DFT results

r²SCAN+U+rVV10 run on FeH2C8O8F12 [P-1] finished: Weiss temperature = 0.64 K
r²SCAN+rVV10 run on palladium iridium telluride (Pd3IrTe8) [C2/m] finished: formation energy = -0.35 eV per atom
r²SCAN+rVV10 run on C4H10N8NiS2 [C2/c] finished: C46 = -1.3 GPa
r²SCAN run on Pr4N2Se3 [C2/c] finished: m*_DOS (electrons) = 1.6 mₑ, conduction-band effective DOS at room temperature = 5.2e+19 cm⁻³, energy separation to the next conduction band = 0.62 eV, hole eff. mass = 1.2 mₑ, mdh* = 2.7 mₑ, effective density of states for holes at room temperature = 1.1e+20 cm⁻³
r²SCAN run on NiRhCu6 intermetallic [P4/mmm] finished: average QTAIM atomic volume of Ni = 11.5 Å³, average QTAIM atomic volume of Rh = 15.4 Å³, average QTAIM atomic volume of Cu = 11.0 Å³
r²SCAN+U run on copper iron oxide (Cu2FeO4) [I4_1/amd] finished: formation energy = -0.97 eV per atom
r²SCAN+rVV10 shifted to the HSE06 gap run on cesium sodium cerium chloride (CsNaCeCl6) [P-31c] finished: refractive index perpendicular to the c axis at 589 nm = 1.72, nc(589 nm) = 1.71
r²SCAN run on yttrium hafnium boride (YHfB4) [P6/mmm] finished: electric field gradient Vzz at B = 0.21 ×10²¹ V/m², asymmetry parameter η of the B EFG tensor = 0.00, B quadrupolar coupling constant CQ (absolute value) = 0.210 MHz, highest-frequency B NQR line = 0.105 MHz
r²SCAN+U run on MnIn2HfO6 [R3] finished: C15 = -0.7 GPa
r²SCAN run on Ba2Au7Sb [P-4m2] finished: interband imaginary permittivity ε″ at 3 eV = 8.1, interband imaginary permittivity ε″ at 5 eV = 6.2
r²SCAN+rVV10 shifted to the HSE06 gap run on cesium zinc bromide (CsZn2Br5) [P2_1/m] finished: static refractive index n(0) = 1.84, optical dielectric constant = 3.38, refractive index at 589 nm = 1.88, Δn(λ → ∞) = 0.066, 589 nm birefringence = 0.071, Abbe value = 29
r²SCAN run on CaMg4Cu2 intermetallic [Cmmm] finished: Cu quadrupolar coupling constant CQ (absolute value) = 10.1 MHz, highest-frequency Cu NQR line = 5.05 MHz
r²SCAN run on cerium indium germanide (Ce2InGe2) [P4/mbm] finished: mean atomic volume = 25.1 Å^3/atom; vs expt.: volume = 25.06 Å³/atom (diffraction)
r²SCAN run on strontium platinum nitride (Sr2PtN2) [I4/mmm] finished: me* (∥ ab) = 4.6 mₑ, electron effective mass along c = 0.80 mₑ
r²SCAN run on CaGa2O4 [Pbcm] finished: electric field gradient Vzz at Ca = 2.26 ×10²¹ V/m², asymmetry parameter η of the Ca EFG tensor = 0.48, Ca quadrupolar coupling constant CQ (absolute value) = 2.23 MHz, highest-frequency Ca NQR line = 0.466 MHz, electric field gradient Vzz at Ga = 11.5 ×10²¹ V/m², asymmetry parameter η of the Ga EFG tensor = 0.34
r²SCAN+U shifted to the HSE06 gap run on bismuth cobalt titanium oxide (Bi2CoTiO6) [Pm] finished: static refractive index n(0) = 2.29, optical dielectric constant = 5.24, refractive index at 589 nm = 2.39, Δn(λ → ∞) = 0.076, 589 nm birefringence = 0.092, absorption threshold for vertical transitions at α = 1 μm⁻¹ = 3.27 eV